DFT results

BeCsBrCl2 (space group Cc), -2.4% uniaxial strain along [100] by MVS -> theoretical band gap 6.57 eV
ZnBe2Se3 (space group Cc) by HISS -> theoretical band gap 3.87 eV
CoRuTa (space group P63/mmc), +1.5% uniaxial strain along [0001] by LDA -> theoretical band gap 0.00 eV
PbSnTe2 (space group R3m), +2.4% uniaxial strain along [1-100] by LDA (remark: doubtful: the gap is so narrow that the bands may be crossed or inverted) -> theoretical band gap 0.05 eV
Pd2TiCa (space group P4/mmm), on the lattice of CaTiNi2 by LDA -> theoretical band gap 0.00 eV
AlInSc2N4 (space group P3m1), at 8 GPa by PBEsol -> theoretical band gap 1.06 eV
Al2GaN3 (space group Imm2), at 10 GPa by PBEsol -> theoretical band gap 3.23 eV; vs experimental value: Al2GaN3 (alloy, P63mc): band gap = 4.87 eV (film, optical transmittance and reflectance)
hexagonal diamond silicon (space group P63/mmc) by HSE06 -> theoretical band gap 0.99 eV; vs experimental value: band gap = 1.2 eV (4-layer polytype, optical transmission)